Rb5Au3O2 (Pbam): theory against experiment

### Volume
| source | value | notes |
|---|---|---|
| DFT-PBEsol | 29.16 Å³/atom | calculated |
| r²SCAN+rVV10 | 28.92 Å³/atom | calculated |
| PET-MAD-S 1.6+D3(BJ) (machine-learned potential) | 28.98 Å³/atom | calculated |
| DFT-PBE | 31.75 Å³/atom | calculated |
| DFT-r2SCAN | 29.94 Å³/atom | calculated |
| DFT-HSE06 | 30.98 Å³/atom | calculated |
| experiment | 29.92 Å³/atom | diffraction |